| crystal | space group | measured | method | V/N [Å³ per atom] |
|---|---|---|---|---|
| Ba3CrO5 | P4/mmm | - | PBEsol | 15.6 |
| Y2AlSi | P21/m | - | r2SCAN | 23.5 |
| Ag₂MgSiS₄ | No. 121 | - | r2SCAN | 21.7 |
| MgHfF₆ | No. 148 | - | r2SCAN | 15.0 |
| Y₂MnIr₅B₂ | No. 127 | - | r2SCAN | 14.4 |
| Ni15AlO16 | P4/mmm | - | r2SCAN+U | 9.1 |
| Sr₂HgO₃ | No. 166 | - | r2SCAN+rVV10 | 18.7 |
| Ca₃SnTe₄ | No. 221 | - | r2SCAN+rVV10 | 31.9 |
| Pd8Zn2Se | P4/mmm | - | r2SCAN | 15.2 |
| Ca₆Bi₂S₉ | No. 15 | - | r2SCAN+rVV10 | 24.4 |
| NaBa₂ReO₆ | No. 225 | volume = 14.18 Å³/atom (diffraction) | r2SCAN | 14.3 |
| Sc₆HfZr₂ | No. 38 | - | PBEsol | 23.0 |
| Lu₂MoO₆ | No. 15 | - | r2SCAN | 12.2 |
| BaHfSi₃S₉ | No. 188 | - | r2SCAN | 26.3 |
| Li₄Ca₃Si₂N₆ | No. 12 | - | r2SCAN | 11.1 |
| V₃MoC₃ | No. 217 | - | r2SCAN | 10.2 |
| ScCu | Cmcm | ScCu (Pm-3m): volume = 17.26 Å³/atom (diffraction) | r2SCAN | 17.5 |
| Ca2AlSbO6 | P21/c | - | r2SCAN+rVV10 | 10.9 |
| NiAu30ZnTl16As4P28 | Pm | - | r2SCAN | 21.6 |
| TlGeTa₂Te₂ | No. 194 | - | r2SCAN+rVV10 | 24.8 |
| Sr₅Bi₂Te₂ | No. 4 | - | r2SCAN+rVV10 | 36.9 |
| MnP-type WP | - | volume = 14.39 Å³/atom (diffraction) | LDA | 14.1 |
| Fe2CoAu | P4/nmm | - | r2SCAN | 13.2 |
| Pb₄Hf₉N₆ | No. 166 | - | r2SCAN | 16.4 |